{"formula": "cubic BaTiO3", "sg": "Pm-3m", "xc": "PBEsol", "volume per atom [Å³/atom]": 12.5, "experimental value": "volume = 12.87 Å³/atom (diffraction)"}
{"formula": "hexagonal MgNi5", "sg": "P-62m", "xc": "PBEsol", "volume per atom [Å³/atom]": 11.3}